DFT results

crystal	space group	case	functional	remark	result	observed
In4AlP2Sb3	R3m	+0.75% biaxial strain in the (0001) plane	DFT (PBEsol)	-	εzz (z normal to the (0001) plane) -0.458 %	-
BaBrI	F-43m	-	DFT (PBEsol)	without LO-TO splitting	top zone-centre optical mode 95 cm⁻¹	-
Sc2PCl	Fmmm	at 9 GPa	DFT (r2SCAN)	-	mean atomic volume 18 Å^3/atom	-
SrCaAl2O6	P4/mmm, No. 123	under an applied pressure of 9 GPa	DFT (PBE)	-	mean atomic volume 10 Å^3/atom	-
WMoS2Se2	P3m1	-	optB88-vdW	doubtful: the gap is so narrow that the bands may be crossed or inverted	theoretical minimum direct band gap 0.108 eV	WMoS2Se2 (alloy, P63/mmc): optical gap 1.74 eV (nanostructure, UV-Vis absorbance)
PbTi2ZrO6	P4/mmm	-	SevenNet-0 (machine-learned potential)	-	lowest zone-centre optic mode frequency (negative when imaginary) -203.9 cm⁻¹	-
ordered NiSn0.75Si0.25	Pm, No. 6	+3% biaxial strain parallel to (010)	WC	-	electronic DOS in a window of about ±0.2 eV centered on the Fermi energy 0.347 states/eV per atom	-
fcc calcium metal	Fm-3m, No. 225	-	SCAN	-	electronic DOS in a window of about ±0.2 eV centered on the Fermi energy 1.198 states/eV per atom; mean carrier speed at the Fermi energy 4.359 10⁵ m/s; direction-averaged Drude plasma frequency 4.465 eV; (ρλ)_avg over directions 12.94 10⁻¹⁶ Ω m²	-
MgCdZn2Si2O8	C2, No. 5	-	WC	-	theoretical electronic band gap 2.6 eV	-
In2AlAsSb2	P3m1, No. 156	under an applied pressure of 2 GPa	B3PW91	-	theoretical minimum direct band gap 0.546 eV	-
Mo2CrN3	R32, No. 155	-	DFT (r2SCAN)	-	electronic DOS in a window of about ±0.4 eV centered on the Fermi energy 0.602 states/eV per atom	-
AgAlOSe	Pmm2	at 0.5 GPa	PBE+D3(BJ)	doubtful	electronic DOS in a window of about ±0.2 eV centered on the Fermi energy 0.129 states/eV per atom	-
ordered Sn0.625Ge0.375	Cm, No. 8	+1% [010] uniaxial strain	DFT-LDA	-	electronic DOS in a window of about ±0.2 eV centered on the Fermi energy 0.086 states/eV per atom	-
Co3InN	Pm-3m, No. 221	(111)-layered antiferromagnetic order	DFT-LDA	-	net magnetic moment μ 0.0 μB/atom	-
Na2MnFeF6	C2/m, No. 12	-	CHGNet 0.3.0 (machine-learned potential)	not the ground state	lowest zone-centre optic mode frequency (negative when imaginary) 40.95 cm⁻¹	-
B2 PtMn	Pm-3m, No. 221	-	MACE-MPA-0 (machine-learned potential)	not the ground state	second-order elastic constant C11 174.5 GPa; second-order elastic constant C12 208.3 GPa; second-order elastic constant C44 114.3 GPa	-
L10 FeNi	P4/mmm, No. 123	-2% biaxial strain parallel to (001)	DFT (PBEsol)	-	εzz (z normal to the (001) plane) 1.978 %	-
Sc5InN6	P-3m1, No. 164	-	DFT-LDA	-	theoretical minimum direct band gap 1.119 eV	-
HfSn3O8	Pmmm	-	rev-vdW-DF2	-	electron effective mass 0.23 m0	-
In2Cd	I4/mmm, No. 139	using the Hg2Cd cell parameters	SCAN	-	electronic DOS in a window of about ±0.2 eV centered on the Fermi energy 0.432 states/eV per atom	-
Hf2Zr5N7	R-3m, No. 166	-0.75% biaxial strain parallel to (0001)	DFT (PBE)	-	unit-cell edge length a 3.214 Å; lattice parameter c 55.86 Å; ρ_calc 9.082 g cm⁻³; mean NN distance 2.273 Å; shortest Zr–neighbor distance in the first coordination shell 2.285 Å; d_max from Zr to its first coordination shell 2.315 Å	-
SiSn	P-3m1	-	PW91	-	electronic DOS in a window of about ±0.2 eV centered on the Fermi energy 0.288 states/eV per atom	-
AuInS2	P3m1, No. 156	-	AM05	-	electronic DOS in a window of about ±0.2 eV centered on the Fermi energy 0.157 states/eV per atom	-
Al2NP	P3m1, No. 156	under an applied pressure of 5 GPa	PBE0	-	theoretical electronic band gap 1.2 eV	-